DFT results

tin selenide (space group Pnma, no. 62) | HSE06+D3 | calculated direct band gap: 0.87 eV | mass density: 6.54 g/cm3 | E<sub>compound</sub> − E<sub>competing</sub> phases: -119 meV atom⁻¹ [measured: smallest direct gap = 1.2 eV (orthorhombic, 300 K), density = 6.18 g/cm³ (orthorhombic)]
SbIF<sub>2</sub> (space group Cm, no. 8) | DFT (r2SCAN) | calculated E<sub>P</sub> at the smallest direct gap: 0.01 eV
CaPb3Br8 (space group Pm-3m) | r2SCAN+rVV10 | magnetic moment: 0.00 μ_B/atom
LaBr2 (space group I4/mmm) | DFT (r2SCAN) | phonon-limited resistivity at 300 K along the most conductive direction (r2SCAN): 31.82 μΩ-cm | ρ<sub>max</sub>/ρ<sub>min</sub> over crystal directions in r2SCAN: 48.55 | r2SCAN electron-phonon resistivity at 77 K in the Ziman approximation: 9.40 μΩ-cm | temperature coefficient of the phonon-limited resistivity at 300 K in r2SCAN: 0.35 % per K | τ<sub>Drude</sub> (300 K, r2SCAN): 15.5 fs | plasma energy ħω_p (r2SCAN): 2.59 eV
NaBaBN<sub>2</sub> (space group P4/nmm, no. 129) | DFT (r2SCAN) | magnetic moment: 0.00 μ_B/atom
Sm<sub>4</sub>O<sub>4</sub>Se<sub>3</sub> (space group Amm2, no. 38) | DFT (r2SCAN) | cell volume per atom: 19.2 Å³/atom [measured: volume = 19.02 Å³/atom (293 K, diffraction)]
CaRh2O4 (space group P2/m), temperature: 300, grain: 20 | DFT (r2SCAN) | max. principal κ<sub>L</sub> (300 K, BTE, r2SCAN): 42.56 W/mK | isotopically pure average lattice thermal conductivity at 300 K (r2SCAN, BTE): 25.86 W/mK | τ<sub>4ph</sub>⁻¹/τ<sub>tot</sub>⁻¹ for heat-carrying modes (r2SCAN-BTE, T = 300 K): 6 % | Λ<sub>50</sub> at 300 K (phonon BTE, r2SCAN): 49.3 nm
YAlI (space group P-3m1) | DFT-PBEsol | λ × mean-squared phonon energy: 109 meV² | ω<sub>log</sub>: 17.1 meV
Ca<sub>4</sub>Mg<sub>2</sub>N<sub>3</sub> (space group P-3m1, no. 164) | DFT (r2SCAN) | ΔH<sub>f</sub>: -0.79 eV/atom
MgIn<sub>2</sub>SnP<sub>4</sub> (space group P-42m, no. 111) | r2SCAN+rVV10 | cell volume per atom: 25.1 Å³/atom
Na2GeO2S (space group Cmc21) | a learned potential, which relaxed it where DFT didn't | relaxed volume (MLIP only): 17.06 Å³/atom | formation energy E<sub>f</sub> from a purely MLIP-based relaxation: -1.635 eV/atom | MLIP E<sub>hull</sub> (MLIP-relaxed structure): 95 meV atom⁻¹
LiLaSbAs (space group P4/nmm) | r2SCAN+rVV10 | mass density: 5.98 g/cm3 | E<sub>compound</sub> − E<sub>competing</sub> phases: -3 meV atom⁻¹ | crystal binding energy relative to isolated atoms: 4.10 eV/atom | density of states at the Fermi energy: 0.06 per eV per atom